First-principles data

RhPdZnAl (P4mm), at 3 GPa / r2SCAN meta-GGA (remark: without LO-TO splitting) / maximum zone-center phonon frequency (no LO-TO splitting) 341 1/cm
hafnium(IV) selenide (R-3m), at 1 GPa / r²SCAN+D3(BJ) (remark: without LO-TO splitting) / maximum zone-center phonon frequency (no LO-TO splitting) 224 1/cm
HfO$_{4}$V (I4$_{1}$md) / GGA-PBEsol (remark: without LO-TO splitting) / maximum zone-center phonon frequency (no LO-TO splitting) 795 1/cm
Pb4SnTe5 (I4/mmm) / GGA-PBEsol (remark: without LO-TO splitting) / maximum zone-center phonon frequency (no LO-TO splitting) 113 1/cm
Ag$_{2}$IrPd$_{5}$ (P2/m) / r2SCAN meta-GGA (remark: without LO-TO splitting) / maximum zone-center phonon frequency (no LO-TO splitting) 224 1/cm
AsIn$_{3}$P$_{2}$ (Pmm2) / GFN1-xTB (tight binding) (remark: without LO-TO splitting) / maximum zone-center phonon frequency (no LO-TO splitting) 345 1/cm
chalcostibite copper antimony disulphide, uniaxially strained by -2.4% along [010], zero transverse strain / GGA-PBEsol (remark: without LO-TO splitting) / maximum zone-center phonon frequency (no LO-TO splitting) 358 1/cm [experimental value: CuSbS2 (chalcostibite, Pnma): highest zone-centre phonon = 335 cm⁻¹ (film, Raman)]
GaAl2BSb4 (R3m) / GGA-PBEsol (remark: without LO-TO splitting) / maximum zone-center phonon frequency (no LO-TO splitting) 550 1/cm
CdPbSSe (P-6m2) / r2SCAN meta-GGA (remark: without LO-TO splitting) / maximum zone-center phonon frequency (no LO-TO splitting) 238 1/cm
Li2CdI4 (C2/m) / r2SCAN meta-GGA (remark: without LO-TO splitting) / maximum zone-center phonon frequency (no LO-TO splitting) 309 1/cm
BaLaO$_{6}$RuSr (R3), +1.5% uniaxial strain parallel to [11-20] / GGA-PBEsol (remark: not the ground state; without LO-TO splitting) / maximum zone-center phonon frequency (no LO-TO splitting) 714 1/cm
SiGe (Pnnm) / GGA-PBEsol (remark: without LO-TO splitting) / maximum zone-center phonon frequency (no LO-TO splitting) 472 1/cm [experimental value: Si0.5Ge0.5 (diamond-type random alloy, Fd-3m): highest zone-centre phonon = 490 cm⁻¹ (film, 300 K, Raman scattering)]
Ga4AlPAs4 (R3m), -2.25% biaxial strain in the (0001) plane, other dimensions held / GGA-PBEsol (remark: without LO-TO splitting) / maximum zone-center phonon frequency (no LO-TO splitting) 446 1/cm
CuGaMo$_{2}$ (Pmmm), same cell size and shape as V$_{2}$CuGa / r2SCAN meta-GGA (remark: without LO-TO splitting) / maximum zone-center phonon frequency (no LO-TO splitting) 313 1/cm
HfLiTi (P4/nmm) / GGA-PBEsol (remark: without LO-TO splitting) / maximum zone-center phonon frequency (no LO-TO splitting) 353 1/cm
tetragonal strontium hafnium oxide, under biaxial strain of +3% in the (001) plane / GGA-PBEsol (remark: without LO-TO splitting) / maximum zone-center phonon frequency (no LO-TO splitting) 810 1/cm
Ge3Sn (P-6m2) / GGA-PBEsol (remark: without LO-TO splitting) / maximum zone-center phonon frequency (no LO-TO splitting) 269 1/cm
half-Heusler BiNiSc / PET-OMAD-S (machine-learned potential) (remark: without LO-TO splitting) / maximum zone-center phonon frequency (no LO-TO splitting) 228 1/cm
AuCdCuSiTe$_{4}$ (I-4) / r2SCAN meta-GGA (remark: without LO-TO splitting) / maximum zone-center phonon frequency (no LO-TO splitting) 339 1/cm
titanium triselenide (Cmcm), same cell size and shape as TiS$_{3}$ / rVV10 (remark: without LO-TO splitting) / maximum zone-center phonon frequency (no LO-TO splitting) 312 1/cm
tantalum tetratelluride (P4/mcc) / vdW-DF3-opt1 (remark: without LO-TO splitting) / maximum zone-center phonon frequency (no LO-TO splitting) 178 1/cm
GeMnRhTi (F-43m), under biaxial strain of -0.8% in the (001) plane / DFT-LDA (remark: without LO-TO splitting) / maximum zone-center phonon frequency (no LO-TO splitting) 275 1/cm
IrNi$_{5}$ (Cmmm), -2.25% biaxial strain in (010), no Poisson relaxation / SevenNet-l3i5 (machine-learned potential) (remark: without LO-TO splitting) / maximum zone-center phonon frequency (no LO-TO splitting) 314 1/cm
HfO2 (P42/nmc), +2.4% biaxial strain in the (100) plane, other dimensions held / GGA-PBEsol (remark: without LO-TO splitting) / maximum zone-center phonon frequency (no LO-TO splitting) 639 1/cm [experimental value: unstrained HfO2 (monoclinic, P21/c): highest zone-centre phonon = 774 cm⁻¹ (highest Raman-active mode, Raman spectroscopy)]
B$_{4}$Ga$_{3}$P$_{7}$ (R3m) / PET-OMat-S (machine-learned potential) (remark: without LO-TO splitting) / maximum zone-center phonon frequency (no LO-TO splitting) 746 1/cm
CuLi$_{4}$ (I4/mmm) / MACE-MPA-0 (machine-learned potential) (remark: without LO-TO splitting) / maximum zone-center phonon frequency (no LO-TO splitting) 341 1/cm
IrTiYZn (F-43m) / HSE06 hybrid DFT (remark: without LO-TO splitting) / maximum zone-center phonon frequency (no LO-TO splitting) 220 1/cm
Bi2Te3-type In2Te3 (R-3m) / DFT-LDA (remark: without LO-TO splitting) / maximum zone-center phonon frequency (no LO-TO splitting) 146 1/cm
2H-elemental silicon, under biaxial strain of +1.5% in the (0001) plane / PET-OMat-S (machine-learned potential) (remark: without LO-TO splitting) / maximum zone-center phonon frequency (no LO-TO splitting) 489 1/cm [experimental value: unstrained Si (4-layer polytype, P63/mmc): highest zone-centre phonon = 516 cm⁻¹ (powder, Raman at room temperature)]
Rh$_{5}$Ti (Cmmm) / MACE-MPA-0 (machine-learned potential) (remark: without LO-TO splitting) / maximum zone-center phonon frequency (no LO-TO splitting) 210 1/cm
KCoO2 (P4/nmm), +2% biaxial strain in the (001) plane, other dimensions held / B3LYP (remark: not the ground state; without LO-TO splitting) / maximum zone-center phonon frequency (no LO-TO splitting) 777 1/cm
SC16 gallium(III) arsenide (Pa-3), under biaxial strain of +0.75% in the (111) plane / bond-order (force field) (remark: without LO-TO splitting) / maximum zone-center phonon frequency (no LO-TO splitting) 316 1/cm [experimental value: unstrained GaAs (F-43m): highest zone-centre phonon = 269 cm⁻¹ (far-infrared ellipsometry)]